Computed values

revTPSS run on InAlPBi in Pmm2 finished: computed band gap = 0.0 eV
DFT-PBEsol run on ZrSn2N4 in R3m (remark: without LO-TO splitting) finished: highest zone-center phonon = 766 cm-1
DFT-PBEsol run on ordered Pd₂Si₀.₅Ge₀.₅ in P6̄m2, #187, at the lattice parameters of Co₄SiGe finished: mean distance to the nearest neighbour = 2.308 Å, mean distance from the Pd site to its first shell of neighbours = 2.504 Å
DFT-PBEsol run on 2H-BaMnO₃ in P6₃/mmc, #194 finished: lattice constant a = 5.662 Å, lattice constant c = 4.871 Å, density = 5.901 g/cm³, mean distance to the nearest neighbour = 2.093 Å, shortest distance from Mn to its first shell of neighbours = 1.908 Å, longest distance from Mn to its first shell of neighbours = 1.908 Å [lab value: a = 5.699, c = 4.815 Å (hexagonal); BaMnO3 (β, hexagonal, P63/mmc): density 6.07 g/cm³ (pycnometry)]
PET-MAD-S 1.6 (machine-learned potential) run on GeTe, sheet, -1.5% biaxial strain in its plane (remark: doubtful: it relaxed to a cell whose proportions differ from the given one's by over 8%) finished: energy relative to the unstrained cell = 2.923 meV/atom, mean in-plane stress, positive in tension = -0.665 N/m
DFT-r2SCAN run on Ba₂WTeO₈ in I4̄, #82 (remark: doubtful) finished: hole mass (harmonic mean over directions) = 3.698 m_e
PET-MAD-S 1.6 (machine-learned potential) run on wurtzite Si₀.₅Ge₀.₅, initial structure: wurtzite finished: shear modulus (Hill average) = 48.92 GPa, Young's modulus (Hill average) = 122.0 GPa, elastic constant C11 = 151.3 GPa, elastic constant C12 = 53.01 GPa, elastic constant C13 = 33.36 GPa, elastic constant C33 = 180.1 GPa
mBJ run on ScIn₃O₆ in P3̄m1, #164 finished: hole mass (harmonic mean over directions) = 2.886 m_e
HSE06@PBE run on rock salt NaI, +2.4% (001) biaxial strain, out-of-plane dimension fixed finished: computed band gap = 4.5 eV [lab value: unstrained NaI (Fm-3m): band gap 5.8 eV]
PET-OMat-S (machine-learned potential) run on MoRu₅ in Cm, #8 finished: volume = 14 Å³/atom
DFT-r2SCAN run on TiWAl in P6̄m2, #187, P = 7.5 GPa finished: density of states at the Fermi level = 0.391 states/eV per atom, mean Fermi velocity = 5.535 10⁵ m/s
DFT-r2SCAN run on ordered Sn₀.₅Ge₀.₅Se in R3̄m, #166, +3.6% [112̄0] uniaxial strain, lateral dimensions fixed finished: energy relative to the unstrained cell = 9.835 meV/atom, uniaxial stress, positive in tension = 3.428 GPa
DFT-PBE run on ordered Cs₀.₅Rb₀.₅Cl₄ in Pc, #7, +1.5% biaxial strain parallel to (100) finished: lattice constant b = 7.687 Å, density = 2.422 g/cm³, mean distance to the nearest neighbour = 2.488 Å, strain normal to the (100) plane = -2.078 %
PBE+D3(BJ) run on AuScI₄ in C2/m, #12, P = 3 GPa finished: volume = 31 Å³/atom
DFT (LDA) run on ZrSSe in P3m1, #156 finished: volume = 22 Å³/atom
DFT (LDA) run on InTaS₂Se₂ in Pm, #6, +0.5% biaxial strain parallel to (100) (remark: doubtful: the gap is so narrow that the bands may be crossed or inverted) finished: computed smallest direct gap = 0.299 eV
PBEsol+D3(BJ) run on rutile SnO₂ in P4₂/mnm, #136, under uniaxial strain of -1% in the [001] direction finished: computed band gap = 1.0 eV [lab value: unstrained SnO2 (P42/mnm): band gap 3.5 eV (approximate)]
DFT-PBEsol run on Ru in Fm-3m finished: volume = 13 Å³/atom [lab value: Ru (P63/mmc): volume 13.55 Å³/atom (diffraction)]
PW91 run on CdZnSnO4 in Pmc21, at 4 GPa (remark: doubtful) finished: hole mass (harmonic mean over directions) = 2.574 m_e
RPBE run on Ta₅WN₃ in Cm, #8 finished: density of states within about 0.2 eV of the Fermi level = 0.453 states/eV per atom
DFT-PBEsol run on ordered Hf₀.₂₅Ti₀.₇₅O₂ in Immm, #71 finished: hole mass (harmonic mean over directions) = 2.358 m_e
DFT-PBE run on B2 MnNi, +2.4% (110) biaxial strain, out-of-plane dimension fixed (remark: not the ground state) finished: magnetic moment = 0.0 μB/atom
DFT-r2SCAN run on GaSe, isolated sheet, uniaxial strain ε_xx = +0.5%, x ∥ shortest lattice vector finished: energy relative to the unstrained cell = 0.109 meV/atom, uniaxial stress, positive in tension = 0.388 N/m
DFT-PBEsol run on MnCr2O4 in C2/m finished: magnetic moment = 0.1 μB/atom [lab value: MnCr2O4 (Fd-3m): net moment 0.157 μB/atom (roughly, in a non-collinear spiral order, at 5 K, from magnetisation curves, on a powder)]
DFT-PBE run on SnSiGe₈C₂ in Cm, #8, +1.6% biaxial strain parallel to (010) finished: density of states within about 0.4 eV of the Fermi level = 0.106 states/eV per atom
r2SCAN+rVV10 run on SrAl₂HfO₆ in P4/mmm, #123 finished: bulk modulus = 220 GPa
RPBE run on GeTiO₄ in P4̄2₁m, #113 finished: electron effective mass = 1.45 m_e
rigid-ion Morse (force field) run on Ba₄Ti₃O₁₀ in Cmce, #64, under uniaxial strain of +1.2% in the [010] direction (remark: doubtful) finished: volume = 14 Å³/atom
DFT (LDA) run on Cd₂BiAsTe₆ in P31m, #157 (remark: doubtful: it includes the strain energy of another functional's geometry) finished: formation energy = 0.0 eV/atom
PET-OMat-S (machine-learned potential) run on Co₄Hf₄Ge₇ in I4/mmm, #139, -1% biaxial strain parallel to (001) finished: volume = 15 Å³/atom
DFT-r2SCAN run on TiHfNb₃Ru₅ in Pm, #6 finished: formation energy = -0.5 eV/atom
TASK run on ordered WSe₁.₇₅Te₀.₂₅ in Cm, #8 (remark: doubtful) finished: electron effective mass = 0.48 m_e